Simulation summary

According to PBE+U, tetragonal Fe2SnF6 (space group P42/mnm, No. 136) has a total magnetic moment per atom of 0.00 μB per atom.
According to DFT-PBEsol, Ni2ZnGe (space group Fm-3m) has a DOS within ~0.2 eV of E_F of 0.472 states/eV per atom and an average electron speed at the Fermi level of 6.419 10⁵ m/s.
According to PBE+D3(BJ), rhombohedral AlAuI4 (space group R-3m, No. 166) has a cell length a of 4.093 Å, a lattice parameter c of 38.49 Å, a crystallographic density D_x of 6.527 g cm⁻³ and an avg. NN distance r_NN of 2.901 Å.
At the SevenNet-l3i5 (machine-learned potential) level, hexagonal Sc2Eu2CAs2 (space group P-6m2, No. 187) shows a ΔE_f of -0.66 eV/atom.
According to DFT-PBEsol, PbWSe4 (space group I41/a) has a volume per atom of 27.9 Å3/atom.
According to DFT-PBE, wolframite-type WZnO4 (under biaxial strain of +1% in the (001) plane) (remark: doubtful) has a harmonic average of the effective mass of holes over crystal directions of 2.401 m₀.
According to PET-MAD-S 1.6 (machine-learned potential), rhombohedral AlGa5As6 (space group R3, No. 146) (under biaxial strain of +2.4% in the (0001) plane) has a strain-induced change in total energy of 12.06 meV/atom and a ⟨σ_∥⟩ (tension positive) of 3.421 GPa.
At the DFT-PBE level, cubic Ni2Fe (space group Fd-3m, No. 227) shows a ΔE_f of 0.10 eV/atom.
According to GFN1-xTB (tight binding), trigonal B2NP (space group P3m1, No. 156) has a lowest q = 0 optical phonon frequency ν_opt (minus sign if imaginary) of -140.2 cm-1.
According to DFT-PBE, orthorhombic Mn3Zr2Si (space group Ama2, No. 40) has a volume per atom of 14.6 Å3/atom.
At the PBE+U level, cubic CrRb2CsO3 (space group P213, No. 198) shows a ΔE_f of -1.70 eV/atom.
At the PET-OMAD-S (machine-learned potential) level, In4Ga4Se6TeS (space group Amm2) shows a volume per atom of 24.9 Å3/atom.
At the HSE06+D4 level, monoclinic Al2SiO5 (space group C2/c, No. 15) shows a computed bandgap of 7.80 eV. Experiment gives Al2SiO5 (Pnma) a band gap of 9.1 eV (single crystal, XPS valence edge plus core-level electron energy loss onset).
At the CHGNet 0.3.0 (machine-learned potential) level, W (space group Fm-3m) shows a volume per atom of 16.5 Å3/atom. Measurements on W (Im-3m) find a volume of 15.85 Å³/atom (298 K, diffraction).
According to rev-vdW-DF2, InVP2Cl2 (space group Pm) (+1% biaxial strain in the (100) plane) has a volume per atom of 21.1 Å3/atom.
According to DFT-PBEsol, hexagonal NbP (space group P-6m2, No. 187) (remark: without LO-TO splitting) has a highest phonon wavenumber at q = 0 (without LO–TO splitting) of 370 cm-1. As measured, NbP (non-centrosymmetric body-centred tetragonal (NbAs type), I41md) has a highest zone-centre phonon of 389.2 cm⁻¹ (single crystal, 300 K, polarized micro-Raman).
At the PET-OMAD-S (machine-learned potential) level, CaHfPt2 (space group Amm2) shows a ΔE_f of -0.87 eV/atom.
At the rSCAN level, 3C-Ag shows a DOS within ~0.2 eV of E_F of 0.257 states/eV per atom, an average electron speed at the Fermi level of 14.72 10⁵ m/s, a Voigt–Reuss–Hill shear modulus of 30.92 GPa, a Young's modulus (Voigt–Reuss–Hill average) of 84.55 GPa, a c11 of 127.9 GPa and a c12 of 95.16 GPa. Experiment gives it a shear modulus of 30.3 GPa (fcc), a Young's modulus of 76 GPa (fcc, annealed), a C11 of 124 GPa (single crystal, 300 K) and a C12 of 93 GPa (single crystal, 300 K).
At the PBE+D2 level, tetragonal InCu (space group P4/mmm, No. 123) (relaxed from Cmmm) (remark: doubtful) shows an average electron speed at the Fermi level of 11.88 10⁵ m/s.
According to DFT-PBE, hexagonal TaAs (space group P-6m2, No. 187) (under biaxial strain of +1.5% in the (0001) plane) has a DOS within ~0.2 eV of E_F of 0.164 states/eV per atom, an average electron speed at the Fermi level of 3.719 10⁵ m/s, a strain-induced change in total energy of 5.491 meV/atom and a ⟨σ_∥⟩ (tension positive) of 3.351 GPa.
At the DFT-r2SCAN level, Pb2CGe (space group P-4m2) shows a lowest q = 0 optical phonon frequency ν_opt (minus sign if imaginary) of 46.69 cm-1.
According to Stillinger-Weber (force field), trigonal ordered Cd0.5Hg0.5Te (space group P3m1, No. 156) (under biaxial strain of +0.5% in the (0001) plane) (remark: without LO-TO splitting) has a highest phonon wavenumber at q = 0 (without LO–TO splitting) of 197 cm-1.
At the PET-OMat-S (machine-learned potential) level, β-NiH shows a longitudinal wave speed c_L in a polycrystal of 6.086 km/s, a transverse elastic wave velocity in the polycrystal of 2.761 km/s and a Debye temperature derived from elastic moduli of 499.2 K. As measured, it has a Debye temperature of 366 K.
According to SevenNet-0 (machine-learned potential), hexagonal GaScLa2O6 (space group P-6m2, No. 187) has a c44 of 74.91 GPa, a VRH Poisson's ratio of 0.350, a longitudinal wave speed c_L in a polycrystal of 6.110 km/s, a transverse elastic wave velocity in the polycrystal of 2.931 km/s and a Debye temperature derived from elastic moduli of 399.1 K.